Calculated properties

* MgYCr3O8 (Cm): r2SCAN maximum local spin moment 2.810 μB
* Mn2P2S3Se3 (Cm), (001) in-plane biaxial strain of -1.5%: PBE0 maximum local spin moment 4.430 μB; vs experiment: unstrained MnPS1.5Se1.5 (alloy, layered rhombohedral, MnPSe3 type, R-3): ordered moment = 4.37 μB (for Mn, 15 K, neutron magnetic PDF)
* Na5VO4 (Pmmn): PBE+U maximum local spin moment 1.860 μB
* MnCl2 (C2/m), -3.6% biaxial strain in the (001) plane, other dimensions held: rVV10 maximum local spin moment 4.291 μB, energy relative to the unstrained structure 16.73 meV per atom, mean in-plane stress σ∥ (positive = tensile) -3.540 GPa
* Bi2Ni2Al2O9 (Pbam): r2SCAN maximum local spin moment 0.930 μB
* CdI2-type CoBr2, spins antiparallel between neighbouring (10-11) planes: rev-vdW-DF2 maximum local spin moment 2.231 μB, energy difference ΔE relative to the calculation started from ferromagnetic (FM) order -4.22 meV per Co atom; vs experiment: CoBr2 (P-3m1): ordered moment = 2.86 μB (for Co, 4.2 K)
* Sr3WV2O9 (P63/mmc): PBE+U maximum local spin moment 1.820 μB
* Na3VP2O8 (C2/c): r2SCAN maximum local spin moment 1.860 μB
* CaCuNiF6 (P-31c): r2SCAN maximum local spin moment 1.780 μB
* MnCoOS (Cm), +2% axial strain in the [010] direction: TPSS maximum local spin moment 3.773 μB
* Hf2VO6 (P-3m1): HSE03 maximum local spin moment 0.966 μB
* NiCrAlO4 (Imma): r2SCAN maximum local spin moment 2.860 μB